cubic NbOs₂Al (Fm3̄m, #225)
functional: PBE
volume: 15 Å³/atom

RbAsF6 (R-3)
functional: SevenNet-l3i5 (machine-learned potential)
volume: 18 Å³/atom

polar orthorhombic hafnium dioxide (Pca2₁, #29), 9 GPa
functional: r2SCAN
volume: 11 Å³/atom
measured: HfO2 (P21/c) at ambient pressure: volume 11.53 Å³/atom (diffraction)

triclinic Co₂Ir₂NiCu₃ (P1, #1), (001) in-plane biaxial strain of +1.6%
functional: MACE-MPA-0 (machine-learned potential)
volume: 13 Å³/atom